Q: What does SevenNet-l3i5 (machine-learned potential) give for Lu$_{2}$Mn$_{2}$O$_{7}$ [No. 227]?
A: The longitudinal sound velocity v$_{l}$ (polycrystalline) is 6.381 km/s, the polycrystalline transverse sound velocity is 3.534 km/s and the Debye temperature from elastic wave velocities is 526.8 K.

Task: estimate the MACE-MPA-0 (machine-learned potential) result for LaGa3 [Pm-3m].
Answer: longitudinal sound velocity v$_{l}$ (polycrystalline) 4.093 km/s, polycrystalline transverse sound velocity 2.462 km/s and Debye temperature from elastic wave velocities 287.9 K

Q: What does SevenNet-l3i5 (machine-learned potential) give for B2 ScCd [Pm-3m]?
A: The longitudinal sound velocity v$_{l}$ (polycrystalline) is 3.793 km/s, the polycrystalline transverse sound velocity is 1.734 km/s and the Debye temperature from elastic wave velocities is 206.7 K.

Task: estimate the MACE-MPA-0 (machine-learned potential) result for SrCaTi$_{2}$O$_{6}$ [No. 225].
Answer: longitudinal sound velocity v$_{l}$ (polycrystalline) 8.498 km/s, polycrystalline transverse sound velocity 4.893 km/s and Debye temperature from elastic wave velocities 706.3 K

Q: What does PET-OMat-S (machine-learned potential) give for half-Heusler MgAuSn [No. 216]?
A: The longitudinal sound velocity v$_{l}$ (polycrystalline) is 3.052 km/s, the polycrystalline transverse sound velocity is 1.111 km/s and the Debye temperature from elastic wave velocities is 131.9 K.

Q: What does PET-MAD-S 1.6 (machine-learned potential) give for ε-FeSi-type nickel monosilicide?
A: The longitudinal sound velocity v$_{l}$ (polycrystalline) is 5.381 km/s, the polycrystalline transverse sound velocity is 1.633 km/s and the Debye temperature from elastic wave velocities is 247.8 K.
Measurements on NiSi (Pnma) find a Debye temperature of 497 K (single crystal, calorimetric, T^3 term of the low-temperature specific heat).

Q: What does AM05 give for tin monosulfide [No. 225] (on the lattice of PbS)?
A: The longitudinal sound velocity v$_{l}$ (polycrystalline) is 4.068 km/s, the polycrystalline transverse sound velocity is 2.452 km/s and the Debye temperature from elastic wave velocities is 273.0 K.
As measured, unstrained SnS (Pnma) has a longitudinal speed of sound of 3715 m/s (ultrasonic pulse echo) and a transverse speed of sound of 1701 m/s (ultrasonic pulse echo). As measured, unstrained SnS (orthorhombic, Pnma) has a Debye temperature of 270 K (80 K).

Q: What does SevenNet-0 (machine-learned potential) give for GeTiO$_{3}$ [No. 221]?
A: The longitudinal sound velocity v$_{l}$ (polycrystalline) is 8.245 km/s, the polycrystalline transverse sound velocity is 4.309 km/s and the Debye temperature from elastic wave velocities is 632.7 K.